Task: estimate the SevenNet-0+D3(BJ) (machine-learned potential) result for AlN [F-43m].
Answer: volume per atom 10.4 Å^3/atom
Measurements on AlN (P63mc) find a volume of 10.43 Å³/atom (diffraction).

Q: What does PBEsol give for Ti4Nb2C3N3 [Pm]?
A: The E_f is -1.27 eV atom⁻¹.

Task: estimate the PBE+D3(BJ) result for a 2D form of NbMoS4 [Cm] (N = 3 layers).
Answer: mean nearest-neighbor separation 2.418 angstrom, thickness t measured between outermost atomic centres 14.89 angstrom and mean interlayer d-spacing 5.871 angstrom

Task: estimate the PBEsol result for Al2AsP [P-4m2].
Answer: ρ 3.069 g cm⁻³, mean nearest-neighbor separation 2.399 angstrom, avg. distance from As to its 4 NNs 2.441 angstrom and avg. distance from P to its 4 NNs 2.384 angstrom

Task: estimate the optB86b-vdW result for CoPtGeSi [Pmn21].
Answer: density of states within about 0.2 eV of the Fermi energy 0.225 states/eV per atom

Q: What does B3LYP give for a neutral O interstitial (O(i)) in Sc2TiSiO7 [Cm] (33-atom simulation cell)?
A: The theoretical widest band gap in the vicinity of the Fermi level is 5.635 eV and the theoretical E_LUMO − E_HOMO is 5.635 eV.

Task: estimate the PBE result for a (10-10)-oriented C14 zirconium dialuminide surface (film thickness 13.7 Å).
Answer: theoretical electronic band gap 0.00 eV
Experiment gives bulk ZrAl2 (P63/mmc) a band gap of 0 eV (a metal, no gap).

Q: What does SevenNet-0 (machine-learned potential) give for Ba4BiSb [I4mm]?
A: The compression modulus is 20 GPa.

Q: What does r²SCAN give for a (111)-oriented TaRu3 surface [Pm-3m] (film thickness 6.7 Å)?
A: The surface energy σ is 2.54 J m⁻².

Q: What does r2SCAN+D3(BJ) give for a (110)-oriented Sc2Ta2GaAs surface [F222] (film thickness 4.5 Å) (remark: doubtful: it includes the strain energy of another functional's geometry)?
A: The surface energy σ is 1.97 J m⁻².

Q: What does r²SCAN give for a P atom occupying a C lattice site (P(C)) (next to 2 Hf and 4 Zr) in HfZrC2 [P4/mmm] (1 out of 16)?
A: The lattice parameter along the a axis is 3.334 angstrom, the cell length c is 4.711 angstrom, the average nearest-neighbor distance at the 6-coordinate dopant site is 2.470 angstrom and the atomic volume change ΔΩ/Ω0 is 2.589 %.

Task: estimate the PBE0@PBE result for a (001)-oriented monoclinic zirconia surface (film thickness 10.6 Å).
Answer: theoretical electronic band gap 6.58 eV
Experimentally, bulk ZrO2 (P21/c) has a band gap of 5.5 eV.

Task: estimate the WC result for a neutral P vacancy (V(P)) (5-fold site) in beta-tungsten diphosphide (36-atom simulation cell).
Answer: density of states within about 0.4 eV of the Fermi energy 0.333 states/eV per atom

Q: What does PBEsol give for InGa6As2Sb5 [R3m]?
A: The E_f is -0.12 eV atom⁻¹.

Q: What does MEAM (force field) give for a (110)-oriented NiCu surface [P4/nmm] (film thickness 7.0 Å)?
A: The surface energy σ is 1.60 J m⁻².

Task: estimate the PBEsol result for Na2Sb2Te3Se [Pm].
Answer: compression modulus 33 GPa